Compound & Space group & Method & Remark & Computed E$_{gap}$ [eV] & measured \\
\hline
C$_{20}$H$_{32}$CdN$_4$O$_6$S$_2$ & P$\bar{1}$ & HSE06 & - & 4.01 & - \\
K$_2$PaIrO$_6$ & Fm$\bar{3}$m & HSE06 & - & 0.87 & - \\
Sr$_2$PbO$_4$ & Pbam & HSE06 & - & 2.63 & band gap 1.75 eV (orthorhombic Pbam, powder, 300 K, UV-Vis diffuse reflectance) \\
Zn$_2$SnGeN$_4$ & I$\bar{4}$ & HSE06 & - & 2.03 & - \\
Co$_3$VSe$_4$ & R3m & HSE06 & - & 1.73 & - \\
apatite-type Cd$_5$(PO$_4$)$_3$Cl & - & HSE06 & - & 3.96 & - \\
V$_6$PtAs & Pm$\bar{3}$ & r²SCAN & - & 0.00 & - \\
FrLiTe & P4/nmm & HSE06 & - & 2.66 & - \\
Li$_2$RuCdH$_6$ & Cm & HSE06 & - & 3.79 & - \\
Au$_3$In & I4/mmm & r²SCAN & - & 0.00 & - \\
layered perovskite Sr$_2$Nb$_2$O$_7$ & Cmc2$_1$ & GW (G0W0 from r2SCAN) & - & 4.58 & optical gap 3.87 eV (at an unstated temperature, by diffuse reflectance, on a powder) \\
Sn2O(C4O4)·H2O & C2/m & r2SCAN+rVV10 & - & 2.32 & - \\
Na2Pd6P & Fm-3m & r²SCAN & - & 0.00 & - \\
As16Te3 & R-3m & r2SCAN+rVV10 & - & 0.00 & - \\
Sm$_2$Fe$_3$Si$_5$ & P4/mnc & r²SCAN & 4f levels left out & 0.00 & - \\
Hg11Ga4As4Br16 & C2/m & HSE06 & - & 1.99 & - \\